- Pt₃NiO₈, neutral oxygen-site vacancy (V_O) (next to 1 Ni and 2 Pt) in a sheet, 36 atoms per supercell: HSE06 calculated widest band gap in the vicinity of the Fermi level 1.422 eV, calculated energy separation between the highest filled and lowest empty states 1.422 eV
- LaPSe (space group Pnma): HSE06 calculated widest band gap in the vicinity of the Fermi level 0.411 eV, calculated energy separation between the highest filled and lowest empty states 0.411 eV
- Rb₂Ba₃Cu₂Sb₂S₁₀ (space group C2/m), neutral hydrogen at an interstitial site (Hᵢ), 38 atoms per supercell: HSE06 calculated widest band gap in the vicinity of the Fermi level 1.799 eV, calculated energy separation between the highest filled and lowest empty states 0.346 eV, total magnetization of the cell 1 μ_B, maximum site-projected spin moment 0.181 μ_B
- CaTiO3 (space group Imma), N substituting for O (4-fold site), 1 in 24: r2SCAN+rVV10 calculated widest band gap in the vicinity of the Fermi level 0.991 eV, calculated energy separation between the highest filled and lowest empty states 0.938 eV [experiment: undoped CaTiO3 (Pnma): band gap 3.4 eV]
- SrBeF₄ (space group P2₁/c), copper-for-beryllium substitution (Cu_Be), 1 out of 8: HSE06 calculated widest band gap in the vicinity of the Fermi level 4.808 eV, calculated energy separation between the highest filled and lowest empty states 4.808 eV, total magnetization of the cell 1 μ_B, maximum site-projected spin moment 0.824 μ_B
- KNa₂LaCl₆ (space group R3), neutral chlorine-site vacancy (V_Cl) (site 2 of 2), 30 atoms per supercell: HISS calculated widest band gap in the vicinity of the Fermi level 5.251 eV, calculated energy separation between the highest filled and lowest empty states 1.031 eV, total magnetization of the cell 1 μ_B, maximum site-projected spin moment 0.166 μ_B
- ordered In₀.₁₂₅Ga₀.₅Al₀.₃₇₅P (space group P4̄m2), neutral hydrogen at an interstitial site (Hᵢ), 32 atoms per supercell: HSE06 calculated widest band gap in the vicinity of the Fermi level 0.939 eV, calculated energy separation between the highest filled and lowest empty states 0.000 eV
- γ-GaSe, aluminum-for-selenium substitution (Al_Se) (site 2 of 2), 1 out of 14: rev-vdW-DF2 calculated widest band gap in the vicinity of the Fermi level 0.256 eV, calculated energy separation between the highest filled and lowest empty states 0.000 eV [experiment: undoped GaSe (R3m): band gap 2.0 eV]
- MgS (space group F-43m), neutral Li interstitial, 54-atom cell: PBEsol calculated widest band gap in the vicinity of the Fermi level 3.279 eV, calculated energy separation between the highest filled and lowest empty states 0.000 eV
- B1 AlN, chromium-for-aluminum substitution (Cr_Al), 1 out of 27: r2SCAN+rVV10 calculated widest band gap in the vicinity of the Fermi level 3.283 eV, calculated energy separation between the highest filled and lowest empty states 3.283 eV [experiment: undoped AlN (phase not stated): band gap 6.2 eV (298 K, second group's measurement, ±0.1 eV, optical absorption)]
- BaGa₄O₇ (space group Pmn2₁): r2SCANh calculated widest band gap in the vicinity of the Fermi level 4.422 eV, calculated energy separation between the highest filled and lowest empty states 4.422 eV
- ordered Mg₀.₅Cd₀.₅Se₀.₂₅Te₀.₇₅ (space group C2): HSE06 calculated widest band gap in the vicinity of the Fermi level 2.014 eV, calculated energy separation between the highest filled and lowest empty states 2.014 eV
- PbSnSSe (space group P2/m), neutral Pb vacancy (next to 4 S and 2 Se), 32-atom cell: HSE06 calculated widest band gap in the vicinity of the Fermi level 0.216 eV, calculated energy separation between the highest filled and lowest empty states 0.000 eV
- Mg₃N₂ (space group Ia3̄), strontium-for-magnesium substitution (Sr_Mg), 1 out of 24: HSE06 calculated widest band gap in the vicinity of the Fermi level 2.377 eV, calculated energy separation between the highest filled and lowest empty states 2.377 eV [experiment: undoped Mg3N2 (anti-bixbyite, Ia-3): band gap 2.8 eV]
- CuAlTe2 (space group I-42d), Ni substituting for Al, 10% Ni: DSH (remark: doubtful: the moment doesn't fit the electron count, so bands are partly filled on this k-mesh) calculated widest band gap in the vicinity of the Fermi level 2.099 eV, calculated energy separation between the highest filled and lowest empty states 0.000 eV, total magnetization of the cell 1.25 μ_B, maximum site-projected spin moment 1.780 μ_B [experiment: undoped CuAlTe2 (I-42d): band gap 2.06 eV (approximate)]
- Zn₅In₂S₈ (space group I4̄m2): DD-r2SCANH calculated widest band gap in the vicinity of the Fermi level 3.136 eV, calculated energy separation between the highest filled and lowest empty states 3.136 eV [experiment: Zn5In2S8 (hexagonal): band gap 2.84 eV]